We ran vdW-DF3-opt2 on orthorhombic intermetallic VIr₃ [Pmmn] and found that its energy of formation is -0.46 eV/atom.
We ran HISS on cubic hafnium gold sulfide HfAu₃S₄ [P-43m] and found that its volume is 27.2 Å³/atom.
When tetragonal gold gallium aluminum selenide Au₂GaAlSe₄ [I-42m] is calculated with vdW-DF-cx, the lowest optical phonon at the zone centre (negative if imaginary) is -38.46 cm⁻¹.
When monoclinic Zn₂Si₂PAs₃ [C2] (biaxially strained by +3% in the (001) plane) is calculated with HSE06, the theoretical band gap is 1.62 eV.
When monoclinic MgSbSe₂Br [C2/m] is calculated with PBEsol, the mean electron mass is 0.29 m_e.
We ran HSE06 on trigonal ordered MgS₀.₅Te₀.₅ [P3m1] (uniaxial [0001] strain of -3%, laterally clamped) and found that its theoretical band gap is 2.54 eV.
We ran mBEEF on tetragonal germanium phosphide [I4mm] and found that its density of states within about 0.4 eV of the Fermi level is 0.198 states/eV per atom.
When monoclinic CsLi₂Cl₂I [P2₁/m] is calculated with PBEsol (remark: without LO-TO splitting), the top optical phonon is 479 cm-1.
When tetragonal lanthanum rhodium germanide LaRhGe₃ [I4mm] is calculated with optB88-vdW, the density of states within about 0.2 eV of the Fermi level is 0.318 states/eV per atom.
We ran PBEsol on rhombohedral Ga₄AlAsBi₄ [R3m] (remark: without LO-TO splitting) and found that its top optical phonon is 287 cm-1.
We ran LDA on trigonal barium tantalum niobium fluoride BaTaNbF₆ [P312] and found that its mean electron mass is 0.31 m_e.
When monoclinic Sn₂Ge₂PAs₃ [C2] is calculated with PBEsol, the lowest optical phonon at the zone centre (negative if imaginary) is 17.49 cm⁻¹.
When cubic CoPSe (cobalt phosphoselenide) [P2₁3] is calculated with PBEsol+U, the static permittivity is 23.6.
We ran r2SCAN on orthorhombic niobium molybdenum boride NbMoB₂ [Pmc2₁] and found that its energy of formation is -0.68 eV/atom.
We ran r2SCAN on GaAl2As3 [Imm2] (at 2 GPa) (remark: without LO-TO splitting) and found that its top optical phonon is 374 cm-1.
We ran r2SCAN on orthorhombic gadolinium scandate (uniaxially strained by +2% along [100]) and found that its lowest optical phonon at the zone centre (negative if imaginary) is 82.40 cm⁻¹.
We ran r2SCAN on rhombohedral magnesium gallium aluminum oxide Mg₂Ga₃AlO₈ [R3m] (biaxially strained by -2.25% in the (0001) plane, cell otherwise fixed) and found that its mean distance to the nearest neighbour is 1.873 Å, its shortest distance from O to its first shell of neighbours is 1.796 Å and its longest distance from O to its first shell of neighbours is 2.042 Å.
We ran mBEEF on cubic zirconium phosphide Zr₃P₄ [I-43d] and found that its volume is 17.3 Å³/atom.
When NiWO4 [P2/c] (+0.75% biaxial strain in the (010) plane) is calculated with MACE-MPA-0 (machine-learned potential) (remark: not the ground state), the energy relative to the unstrained cell is 1.012 meV/atom and the mean in-plane stress, positive in tension is 1.896 GPa.
When monoclinic intermetallic Fe₂CoMn₃ [P2/m] is calculated with PBEsol+SOC (remark: not the ground state; doubtful), the theoretical band gap is 0.00 eV.
When Ta5TiN6 [Imm2] is calculated with r2SCAN, the electron-phonon coupling constant λ is 0.223 and the electrons' mean free path at 300 K is 16.01 nm.
When Cu3Au-type Mn₃Ge (uniaxial [001] strain of +2.4%, laterally clamped) is calculated with HSE06 (remark: doubtful; without LO-TO splitting), the top optical phonon is 221 cm-1.
When hexagonal intermetallic YbHgSn [P6₃mc] (biaxially strained by -2% in the (0001) plane) is calculated with r2SCAN+SOC, the theoretical band gap is 0.00 eV.
We ran r2SCAN+SOC on trigonal vanadium palladium copper sulfide V₂PdCuS₄ [P-3m1] and found that its volume is 15.9 Å³/atom.
When tetragonal intermetallic LaTiPt₂Zn [I-4m2] (biaxially strained by +2.25% in the (100) plane) is calculated with HSE06, the density of states within about 0.2 eV of the Fermi level is 0.714 states/eV per atom, the energy relative to the unstrained cell is 6.503 meV/atom and the mean in-plane stress, positive in tension is 2.203 GPa.
We ran LDA on tetragonal titanium niobium tungsten nitride Ti₂NbWN₂ [P4mm] and found that its volume is 11.9 Å³/atom.
When orthorhombic intermetallic NiIrCo₂ [F222] is calculated with r2SCAN+rVV10, the net moment is 1.38 μB/atom.
When tetragonal ordered Sn₀.₂Si₀.₈C [I-4m2] is calculated with PBEsol, the theoretical band gap is 1.03 eV.
We ran optB88-vdW on tetragonal scandium copper sulfide ScCuS₂ [P-42₁m] and found that its volume is 17.8 Å³/atom. Measurements on ScCuS2 (P3m1) find a volume of 18.40 Å³/atom (diffraction).
We ran PBEsol on orthorhombic aluminum zirconium titanium oxide Al₄ZrTiO₁₀ [Amm2] and found that its volume is 10.6 Å³/atom.
We ran MACE-MPA-0 (machine-learned potential) on cubic cesium gold chloride Cs₄AuCl₃ [Pm-3m] and found that its bulk modulus is 12 GPa.
We ran PET-OMat-S+D3(BJ) (machine-learned potential) on trigonal magnesium gallium tin oxide MgGa₂SnO₆ [P-3m1] and found that its volume is 12.0 Å³/atom.